hafnium zirconium titanium nitride (HfZrTiN₃) [#44] | PET-MAD-S 1.6 (machine-learned potential) | atomic volume 11.2 Å^3/atom
hafnium titanate [#11] | MACE-MPA-0+D3(BJ) (machine-learned potential) (remark: doubtful) | atomic volume 19.0 Å^3/atom
V₂FeCoPd₆Ni₆ [#121] | DFT (PBEsol) | atomic volume 12.4 Å^3/atom
Co₃Ni₃Sn₄Te₃S [#8] | SevenNet-l3i5 (machine-learned potential) | atomic volume 18.9 Å^3/atom
altaite (lead(II) telluride) | DFT (LDA) | atomic volume 32.3 Å^3/atom [measured: volume 33.73 Å³/atom (diffraction)]
Ta₂CN [#156] | PET-OMAD-S (machine-learned potential) | atomic volume 13.3 Å^3/atom
In₂AlGaP₃As [#25] | DFT (r2SCAN) | atomic volume 23.5 Å^3/atom
Ca₂MgCdSi₄O₁₂ [#5] | DFT (LDA) | atomic volume 11.2 Å^3/atom
In₄GaP₂As₃ [#160] | DFT (PBEsol) | atomic volume 26.0 Å^3/atom
thortveitite-type scandium pyrosilicate | DFT (PBE) | atomic volume 11.8 Å^3/atom [measured: volume 11.47 Å³/atom (diffraction)]
Pt₃Li₂ intermetallic [#12] | PET-OMat-S (machine-learned potential) | atomic volume 14.3 Å^3/atom
elemental silver [#166] | EAM (force field) | atomic volume 17.1 Å^3/atom [measured: Ag (Fm-3m): volume 17.05 Å³/atom (293 K, diffraction)]
In₄AlP₃Sb₂ [#8] | SevenNet-0 (machine-learned potential) | atomic volume 28.7 Å^3/atom
beta-disodium disulfide [#194] | DFT (r2SCAN) | atomic volume 21.8 Å^3/atom [measured: NaS (R-3m): volume 26.23 Å³/atom (diffraction)]
ScAl2InO6 [Cm] | MACE-MPA-0 (machine-learned potential) | atomic volume 11.4 Å^3/atom
K2Li2HfTiN4 [I-42m] | PET-OMat-S (machine-learned potential) | atomic volume 16.5 Å^3/atom